| formula | symmetry | system | expt. | functional | remark | work function [eV] |
|---|---|---|---|---|---|---|
| NiFe | - | (101) film, about 8 Å thick | - | GGA-PBE | - | 4.86 |
| Ni2GeSi | P21 | (001) surface, 9.4 Å film | - | GGA-PBE | - | 4.50 |
| Zr2Ni | I4/mcm | (101) surface, 10.0 Å film | - | GGA-PBE | - | 3.54 |
| HfSTe | - | free-standing 2D crystal, in-plane strain ε$_{xx}$ = ε$_{yy}$ = +2.4% | - | GGA-PBEsol | - | 4.68 |
| Pt(1 1 1) slab | - | film thickness 20.5 Å | work function = 5.85 eV (single crystal, (111) face, UPS) | GGA-PBE | - | 5.64 |
| MnSe | Fm-3m | (001) surface, 7.9 Å film | - | GGA-PBE | not the ground state | 4.16 |
| marcasite FeTe$_2$(0 0 1) slab | - | film thickness 3.8 Å | - | optB88-vdW | - | 4.56 |
| HfZr2N3 | Immm | (001) surface, 9.7 Å film | - | GGA-PBE | - | 2.81 |
| c-BAs(1 1 0) slab | - | film thickness 5.1 Å | - | r²SCAN | - | 5.70 |
| CdSnP$_2$(11$\bar{2}$0) slab | R3m, no. 160 | film thickness 6.3 Å | - | PBEsol+D3(BJ) | - | 5.16 |
| MnCu$_2$(0001) slab | P$\bar{3}$m1, no. 164 | film thickness 6.2 Å | - | r²SCAN | doubtful | 5.29 |
| SbGaSe2Te | Cm | sheet, 2 layers | - | LDA | doubtful | 4.79 |
| CaBi2 | Cmcm | (001) surface, 9.1 Å film | - | GGA-PBEsol | - | 3.60 |
| TiSSe | P6$_3$mc, no. 186 | free-standing 2D crystal, 3-layer stack | - | optB88-vdW | doubtful | 5.61 |
| MnFeGaAs(0 0 1) slab | P2$_1$, no. 4 | film thickness 4.7 Å | - | GGA-PBEsol | - | 4.52 |
| Ba$_2$AlAs | - | (010)-oriented film, film thickness ~8 Å, plane indexed on the ordered lattice | - | LDA | - | 1.96 |
| Nb$_2$W$_3$Mo$_2$(1 0 0) slab | C2/m, no. 12 | film thickness 4.9 Å | - | GGA-PBE | - | 3.40 |
| hexagonal VSi$_2$(0001) slab | - | film thickness 10.6 Å | VSi2 (P6222): work function = 3.2 eV (298 K) | GGA-PBE | - | 4.11 |
| CuSe(1 1 0) slab | F$\bar{4}$3m, no. 216 | film thickness 5.7 Å | - | PBE+D3 | - | 5.60 |
| Pd(1 1 1) slab | - | film thickness 9.0 Å | work function = 5.9 eV ((111) face) | LDA | - | 5.68 |
| anti-CdI2-type Ti2O | P-3m1 | (11-20) surface, 7.4 Å film | - | GGA-PBE | - | 3.15 |
| Ta2WS6 | Cm | sheet, 1 layer | - | PBE+D3(BJ) | - | 5.90 |
| fcc In(0 0 1) slab | - | film thickness 11.7 Å | In (tetragonal, In type, I4/mmm): work function = 4.08 eV | GGA-PBE | - | 3.75 |
| Li$_2$AgSn$_2$(0 0 1) slab | I4$_1$/amd, no. 141 | film thickness 5.0 Å | - | PBE+D3 | - | 3.52 |
| Re2SiGe | P21 | (100) surface, 14.6 Å film | - | GGA-PBEsol | - | 4.60 |
| Mn3Pt | P63/mmc | (0001) surface, 7.9 Å film | - | LDA | doubtful | 5.56 |
| TiPdSi$_2$(0 1 0) slab | Pmc2$_1$, no. 26 | film thickness 9.5 Å | - | GGA-PBEsol | - | 4.71 |
| HfSe(11$\bar{2}$0) slab | P$\bar{6}$m2, no. 187 | film thickness 5.2 Å | - | LDA | - | 3.94 |
| CoCu(11$\bar{2}$0) slab | P$\bar{6}$m2, no. 187 | film thickness 6.1 Å | - | GGA-PBEsol | - | 4.57 |
| rock salt ZnO(1 1 0) slab | - | film thickness 7.7 Å | ZnO (P63mc): work function = 4.3 eV (approximate, electron transport layer) | GGA-PBE | - | 5.00 |
| BiSbSe2Te | - | I substituting for Se (next to 1 Bi and 2 Sb) in a sheet, 1 in 8 | - | HSE03 | doubtful | 4.52 |
| MoP$_2$(1 0 0) slab | C2/m, no. 12 | film thickness 14.9 Å | - | GGA-PBE | - | 4.60 |